In experiments on AlAs (F-43m), the volume is 22.67 Å³/atom (diffraction). Within CHGNet 0.3.0 (machine-learned potential), wurtzite AlAs (space group P63mc) is found to have a mean atomic volume of 23.6 Å3/atom. Within PET-OMAD-S (machine-learned potential), Na2LiAlH6 (space group Fm-3m) (-1% uniaxial strain along [110]) is found to have a mean atomic volume of 9.6 Å3/atom. Cu3Au-type PtNi3 (pressurized to 4 GPa) was studied in GGA-PBE, where its mean atomic volume equals 12.0 Å3/atom. Ta5NbC6 (space group Pmmm) (-3% biaxial strain in the (001) plane) was studied in CHGNet 0.3.0 (machine-learned potential), where its mean atomic volume equals 11.1 Å3/atom. Within rigid-ion Morse (force field), ordered Ba0.5Ca0.5TiO3 (space group Amm2) (remark: doubtful) is found to have a mean atomic volume of 12.1 Å3/atom. Experiment gives CaZrO3 (Pm-3m) a volume of 12.99 Å³/atom (diffraction). cubic CaZrO3 (space group Pm-3m) was studied in GGA-PBEsol, where its mean atomic volume equals 13.8 Å3/atom. Al4NbRu5 (space group P4/m) was studied in GGA-PBEsol, where its mean atomic volume equals 13.7 Å3/atom. PtMoSe3Te (space group P3m1) was studied in optB88-vdW, where its mean atomic volume equals 23.3 Å3/atom. Within r²SCAN, ordered Ge0.5Si2.5N4 (space group Pm) ((100) biaxial strain, ε = -2.4%) is found to have a mean atomic volume of 10.4 Å3/atom. Experimentally, unstrained AlCu (C2/m) has a volume of 14.03 Å³/atom (diffraction). AlCu (space group R-3m) ((0001) biaxial strain, ε = -2%) was studied in optB88-vdW, where its mean atomic volume equals 13.6 Å3/atom. Within SevenNet-0 (machine-learned potential), YSc2InN4 (space group Pmm2) is found to have a mean atomic volume of 12.8 Å3/atom. Within r²SCAN, TiTaCSi (space group R3m) (pressurized to 6 GPa) is found to have a mean atomic volume of 13.1 Å3/atom.